Simulation summary

PBE+U predicts that LiMnPO4 (space group Pnma) has a calculated minimum vertical gap between the valence and conduction bands of 4.26 eV.
revPBE gives CaIrO3 (space group Cmcm) (remark: in its own antiferromagnetic order) a net magnetic moment μ of 0.00 μ_B/atom. Experimentally, it has a saturation moment per atom of 0.008 μB (polycrystal, 5 K, SQUID magnetometry).
optB88-vdW gives orthorhombic holmium cobaltite a lattice parameter along the a axis of 5.485 Å, a cell length b of 7.354 Å and a length of lattice vector c of 5.108 Å. Measurements on it find a = 5.416, b = 7.375, c = 5.144 Å (diffraction, on the paper's own axes).
RPBE gives filled skutterudite Ru4PrP12 an atomic volume of 15.9 Å^3/atom.
vdW-DF-cx predicts that CoLaGe3 (space group I4mm) has a spin moment at the Co site of 0.00 μ_B.
AM05 gives rock-salt TaC (space group Fm-3m) a C33 of 793 GPa, a C44 of 184 GPa and a C66 of 184 GPa. In the lab, TaC (Fm-3m) shows a C44 of 190 GPa (B1, single crystal, neutron data).
PBE0 gives neodymium aluminate perovskite (space group R-3c) an atomic volume of 10.6 Å^3/atom. Measurements on it find a volume of 10.69 Å³/atom (diffraction).
vdW-DF2 gives cubic zirconium tungstate (space group P213) an isotropic modulus of rigidity of 29.3 GPa, an isotropic modulus of elasticity E of 78.8 GPa, a ν (polycrystalline) of 0.346, a C11 of 133 GPa, a C12 of 61.3 GPa and a C13 of 61.3 GPa. As measured, it has a C11 of 127.6 GPa (alpha, cubic, single crystal, 300 K, pulse-echo ultrasound) and a C12 of 75.5 GPa (0 K, resonant ultrasound).
r²SCAN+rVV10 gives Ag2Sc (space group I4/mmm) an E_form of -0.29 eV per atom.
r²SCAN+rVV10 predicts that hexagonal titanium diboride has an energy required to separate the solid into free neutral atoms of 6.97 eV per atom. Measurements on it find a cohesive energy of 1860 kJ/mol, or 6.426 eV per atom.
vdW-DF2 gives dicalcium nitride (Ca2N) (space group R-3m) a bulk modulus of 34 GPa. In experiments on it, the bulk modulus is 45 GPa (synchrotron powder XRD in a diamond-anvil cell at room temperature).
AM05 predicts that B1 strontium selenide has a TO phonon frequency at Γ of 131 cm-1. As measured, SrSe (Fm-3m) has a zone-centre TO phonon of 141 cm⁻¹.
rev-vdW-DF2 predicts that L12 Pt3Sc has a net magnetic moment μ of 0.00 μ_B/atom.
BEEF-vdW gives farringtonite magnesium phosphate an E_form of -2.65 eV per atom. Experimentally, it has a formation enthalpy of -3745.1 kJ/mol (single crystal, 298 K).
r²SCAN+D3 predicts that tetragonal CsPb2Br5 (space group I4/mcm) has a bulk modulus of 17 GPa. In experiments on CsPb2Br5 (I4/mcm), the bulk modulus is 11.5 GPa (tetragonal layered, high-pressure diffraction).
revTPSS predicts that CsMnBr3 (space group P63/mmc) has a spin moment at the Mn site of 4.39 μ_B. Experiment gives it an ordered moment of 3.5 μB (CsNiCl3 type, for Mn, 4.5 K).